La2NBr2F (space group Ibam)
functional: r2SCAN
phonon thermal conductivity κph in the direction where it is highest, from the Boltzmann equation with r2SCAN at room temperature: 4.27 W/(m K)
phonon mean-free-path at a normalised accumulated thermal conductivity of 0.5 at room temperature (Peierls–Boltzmann equation, r²SCAN): 10.4 nm
isotopically pure average lattice thermal conductivity at room temperature (r2SCAN, BTE): 2.54 W/(m K)
4ph scattering rate Γ_4ph normalised by the total rate for heat-carrying modes at room temperature (BTE with r2SCAN force constants): 10 %

In2SiS4 (space group P2)
functional: r2SCAN+rVV10
formation energy per atom: -0.64 eV/atom

LiSr2NF2 (space group Immm)
functional: r2SCAN
⁷Li NQR frequency: 0.337 MHz
quadrupole coupling constant CQ of ⁷Li: 0.673 MHz

Li2Sn5 (space group P4/mbm)
functional: r2SCAN+rVV10
theoretical density: 6.23 g/cc
energy relative to competing phases: 13 meV/atom
atomisation energy per atom: 3.12 eV/atom
DOS at the Fermi level: 0.37 per eV per atom

SmMnO3 (space group Pnma)
functional: r2SCAN
volume: 11.7 Å³/atom
measured: volume 11.66 Å³/atom (296 K, diffraction)

Hf2S (space group P-3m1)
functional: r2SCAN
net magnetic moment μ: 0.00 μ_B/atom

LiBiTi2O6 (space group P1)
functional: r2SCAN
formation energy per atom: -2.65 eV/atom

BaIn2Po4 (space group I-4)
functional: r2SCAN+rVV10
formation energy per atom: -0.70 eV/atom

Hf4In3C2Cl2 (space group P-3m1), wavelength: 633, thickness: 10
functional: r2SCAN+rVV10
C*ab: 7
flat-surface solar absorptance: 40 %
visible light transmittance of a film 10 nm thick: 18 %
width of the photon-energy range with indefinite permittivity: 0.15 eV
variation of reflectance R with polarisation at 633 nm: 5 points

LuNiSi (space group Pnma)
functional: r2SCAN
formation energy per atom: -0.87 eV/atom

RbBaBi (space group Pnma)
functional: HSE06
net magnetic moment μ: 0.00 μ_B/atom

Y4CdCl12 (space group C2/m)
functional: r2SCAN+rVV10
theoretical density: 2.73 g/cc
energy relative to competing phases: 85 meV/atom
atomisation energy per atom: 4.48 eV/atom